Simulation summary

With r²SCAN, we obtain for Sr₂Ga₃ (Cmcm, #63) a volume of 28 A^3/atom.

With r²SCAN, we obtain for NiAuTe₄ (P2/m, #10) (remark: the magnetic order is undecided) a net magnetization of 0.1 Bohr magnetons per atom.

With HSE06, we obtain for ferric phosphate-II a decrease in HSE06 Eg on switching to the FM configuration of 0.83 eV and a HSE06 energy gap of the FM spin configuration of 2.56 eV.

Calculations on MgV₂O₂(PO₄)₂ (C2/m, #12) with r2SCAN+U yield a theoretical Eg^dir of 2.18 eV.

Calculations on iron(II) perrhenate (FeRe₂O₈) (C2/m, #12) with r2SCAN+U yield a volume of 16 A^3/atom.

Calculations on cubic perovskite KUO₃ with HSE06 yield a theoretical band gap Eg of 3.8 eV.

Calculations on CaEr₆Pt₂Po₂ (Imm2, #44) with r²SCAN yield a volume of 28 A^3/atom.

Calculations on La₄ScMg₃ (Cmmm, #65) with PBE yield a volume of 31 A^3/atom.

Calculations on Rb₂MnBr₄ (I4/mmm, #139) with r²SCAN yield a net magnetization of 0.0 Bohr magnetons per atom.

With r2SCANh, we obtain for cubic lead(II) fluoride a volume of 17 A^3/atom. Measurements on PbF2 (Fm-3m) find a volume of 17.46 Å³/atom (diffraction).

Calculations on Ti₂RuSn (F-43m, #216) with PBE yield a largest local moment of 1.16 Bohr magnetons, a saturation magnetization of 0.35 T, a magnitude of the spin polarisation of the Fermi-level density of states of 100 % and a FM stabilisation energy against the most favourable competing order of 47 meV per magnetic atom.

Calculations on KCdInSb2 (I-4m2) with HSE06 yield a theoretical band gap Eg of 0.0 eV.

Calculations on CsCoO2 (C2) with r2SCAN+U yield a formation energy of -1.4 eV per atom.

With r²SCAN, we obtain for LuCuS₂ (Pnma, #62) a net magnetization of 0.0 Bohr magnetons per atom.

With HSE06, we obtain for Sr₂MgO₂Cl₂ (I4/mmm, #139) a theoretical Eg^dir of 5.73 eV and a ρ of 3.96 g/cm^3.

With PBE, we obtain for Ta₂NbB₄ (Immm, #71) a net magnetization of 0.0 Bohr magnetons per atom.

With r²SCAN, we obtain for CsNaO2 (Pmmn) a volume of 18 A^3/atom.

With r²SCAN, we obtain for Mo₆ReMn (I4/mmm, #139) a ρ of 11.11 g/cm^3, a crystal binding energy relative to isolated atoms of 5.53 eV per atom and a density of states at the Fermi level of 0.61 per eV per atom.

With PBE, we obtain for Ti₄TaNb₅ (P4/mmm, #123) a net magnetization of 0.0 Bohr magnetons per atom.

With r2SCAN+rVV10, we obtain for KAl(CO₃)₂ (C2/c, #15) a B0 of 84 GPa.

Calculations on CsPb₃O₆ (C2/m, #12) with r²SCAN yield a theoretical band gap Eg of 0.0 eV.

With r²SCAN, we obtain for CuMn7O12 (P1) a ρ of 5.38 g/cm^3, an energy relative to competing phases of 31 meV atom⁻¹, a crystal binding energy relative to isolated atoms of 4.95 eV per atom and a density of states at the Fermi level of 0.32 per eV per atom.

Calculations on LiZn₂InTe₄ (I-42m, #121) with r²SCAN yield a volume of 31 A^3/atom.

With PBE, we obtain for Sc2PdPt3Al2 (Pn-3m) a B0 of 149 GPa.